Pt$_{2}$NiAl (P4/mmm) / GGA-PBEsol (remark: doubtful: the cell and its end members may not have kept one structure) / NiPt–AlPt mixing energy (P4/mmm endmembers as reference): -166.8 meV per atom
ordered Sb$_{2}$S$_{1.5}$Se$_{0.5}$Te (R3m) / rVV10 (remark: without LO-TO splitting) / maximum zone-center phonon frequency (no LO-TO splitting): 234 1/cm
Cd$_{2}$Zn$_{2}$RhSc (Imm2) / PET-OMAD-S (machine-learned potential) / average volume per atom: 16.4 Å^3/atom
AlZr$_{2}$ (I4/mcm) / r2SCAN meta-GGA / ΔE$_{f}$: -0.37 eV atom⁻¹
Zn$_{2}$AgZr$_{3}$ (P4/mmm), (001) biaxial strain, ε = +0.8% / r2SCAN meta-GGA / density of states within about 0.2 eV of the Fermi energy: 0.632 states/eV per atom / energy difference ΔE with respect to the unstrained lattice: 0.560 meV per atom / mean biaxial stress (tension positive): 0.592 GPa
Pb3SnS2Se2 (Cmmm) / HSE06 hybrid DFT (remark: doubtful: the gap is so narrow that the bands may be inverted) / hole conductivity effective mass (directional harmonic mean): 0.073 m_0
Ca2Pt3Au3Al4 (Cmmm) / PET-OMAD-S (machine-learned potential) / K$_{0}$: 120 GPa
carborundum (Pmm2) / GFN1-xTB (tight binding) / average volume per atom: 11.6 Å^3/atom; vs experiment: SiC (R3m): volume 10.33 Å³/atom (diffraction)
ordered Mg$_{0.25}$Cd$_{0.25}$Zn$_{0.5}$Se (Pmm2) / PET-OMat-S (machine-learned potential) / lowest zone-centre optic mode frequency (negative when imaginary): 42.97 1/cm / κ$_{l}$,avg (300 K): 6.356 W/(m·K) / isotropic average of the lattice thermal conductivity tensor at 300 K in the absence of isotopic disorder: 6.563 W/(m·K)
RhTi$_{2}$Mg (P4mm), pressure: 6 GPa / r2SCAN meta-GGA / average volume per atom: 15.7 Å^3/atom
Cu$_{4}$Pt (I4/m) / GGA-PBEsol / density of states within about 0.4 eV of the Fermi energy: 0.370 states/eV per atom
ScK$_{2}$H$_{5}$ (P4/mmm) / HSE06 hybrid DFT / calculated VBM–CBM gap: 3.65 eV
CdZn$_{5}$Te$_{5}$Se (Cm) / WC (remark: doubtful: it includes the strain energy of another functional's geometry) / Cd$_{6}$Te$_{5}$Se–Zn$_{6}$Te$_{5}$Se mixing energy (Cm endmembers as reference): 11.19 meV per atom
CuNb2O6 (P-1) / GGA-PBEsol (remark: not the ground state) / ΔE$_{f}$: -2.19 eV atom⁻¹
Nb$_{2}$LaBaO$_{6}$ (P4/mmm) / GGA-PBEsol / density of states within about 0.2 eV of the Fermi energy: 0.359 states/eV per atom
MgCuPdZn (F-43m) / GGA-PBEsol / calculated VBM–CBM gap: 0.00 eV